Calculated properties

crystal  symmetry  case  method  remark  result  experiment
In2Te  R-3m  at 2 GPa  r²SCAN+SOC  -  electronic density of states near the Fermi level (within about 0.2 eV) 0.332 states/eV per atom  -
BrCsF2  No. 194  -  r²SCAN  -  theoretical band gap 3.69 eV  -
Cu2HgSe2SnTe2  No. 42  -  PBEsol  -  ΔH_f -0.17 eV atom⁻¹  -
CsPb2RbSTe2  No. 8  -  PBEsol  without LO-TO splitting  highest optical phonon frequency at Γ 235 1/cm  -
BrCa3ClS2  No. 8  -  PET-OMat-S (machine-learned potential)  -  modulus of rigidity (Hill average) 16.46 GPa; E_Hill 41.59 GPa; Hill-averaged Poisson ratio 0.263; aggregate compressional wave velocity V_P 4.490 km/s; transverse acoustic velocity v_T in polycrystalline form 2.545 km/s; Debye characteristic temperature from elastic data 277.5 K  -
LaRhGe3  I4mm  -  HSE06  without LO-TO splitting  highest optical phonon frequency at Γ 262 1/cm  highest zone-centre phonon 267.1 cm⁻¹ (body-centred tetragonal, non-centrosymmetric, single crystal, 10 K, Raman scattering)
AsBi3S3Te3  No. 6  -  PBEsol0  -  theoretical band gap 1.24 eV  -
MgS2O6  R3  -  HSE06+D3(BJ)  -  B_0 19 GPa  -
Ga5N3P2  No. 160  -  PET-MAD-S 1.6 (machine-learned potential)  without LO-TO splitting  highest optical phonon frequency at Γ 668 1/cm  -
ZrGaSi  P-6m2  -  r²SCAN  -  electronic density of states near the Fermi level (within about 0.2 eV) 0.603 states/eV per atom; Fermi velocity averaged over the Fermi surface 6.135 10⁵ m/s; polarization-averaged intraband plasma energy 6.400 eV; basal-plane Drude plasma energy ħω_p 6.069 eV; ω_p ∥ c 7.016 eV; bulk resistivity × MFP, directional mean 8.146 10⁻¹⁶ Ω m²  -
At2BaH2O2Zn  No. 8  -  PBEsol  -  lowest Γ-point phonon frequency excluding acoustic modes (imaginary reported as negative) -104.3 1/cm; average high-frequency dielectric constant 4.384; polarization-averaged long-wavelength refractive index 2.094  -
Pd3Ag intermetallic  No. 166  -  HSE06  -  electronic density of states near the Fermi level (within about 0.4 eV) 0.661 states/eV per atom  -
FH3K2Mg  No. 71  -  r²SCAN  -  longest K bond length in the first coordination shell 2.844 angstrom  -
strontium ruthenium phosphide SrRuP  No. 129  -  HSE06  -  electronic density of states near the Fermi level (within about 0.4 eV) 0.398 states/eV per atom  -
CaPdAgZn intermetallic  No. 160  -  PBEsol  -  mean atomic volume 20.1 Å3/atom  -
rock-salt LiCl  Fm-3m  -  WC  doubtful  orientationally averaged effective hole mass (harmonic average) 1.109 mₑ  -